Calculations on Na2SrPbBr6 (R3) with PET-OMat-S (machine-learned potential) yield an average volume per atom of 34.9 Å³/atom.

Calculations on GeSi$_7$C$_2$ (R3m, #160) (under biaxial strain of -2% in the (0001) plane) with OFR2 yield an average volume per atom of 15.9 Å³/atom.

With DFT-LDA, we obtain for AgPS (Pnma, #62) an average volume per atom of 19.6 Å³/atom.

Calculations on Y$_3$RhAl$_3$Sn$_2$ (P$\bar{6}$2m, #189) with MS2 yield an average volume per atom of 21.5 Å³/atom.

As measured, unstrained AgAlTe2 (I-42d) has a volume of 29.31 Å³/atom (diffraction). Calculations on silver aluminum telluride (I$\bar{4}$2d, #122) (under biaxial strain of +1.6% in the (110) plane) with r2SCAN+D3(BJ) yield an average volume per atom of 30.7 Å³/atom.

With DFT-LDA, we obtain for V3Ru (Fm-3m) an average volume per atom of 12.6 Å³/atom.

Calculations on Mg2ZrTi (P4mm) with OFR2 yield an average volume per atom of 20.8 Å³/atom.

Calculations on TiRuAl$_2$ (I$\bar{4}$m2, #119) with PET-MAD-S 1.6 (machine-learned potential) yield an average volume per atom of 14.4 Å³/atom.

With GGA-PBEsol, we obtain for Zn$_6$STe$_5$ (C222, #21) an average volume per atom of 26.3 Å³/atom.

Calculations on ditantalum silicide (P$\bar{3}$m1, #164) (under biaxial strain of -1% in the (10$\bar{1}$0) plane) with r2SCAN+rVV10 yield an average volume per atom of 17.4 Å³/atom.

Calculations on RbBiCl$_3$F (Cm, #8) with HSE06 hybrid DFT yield an average volume per atom of 31.7 Å³/atom.

With vdW-DF2, we obtain for La2Zn2Al4SiGe (Amm2) an average volume per atom of 21.4 Å³/atom.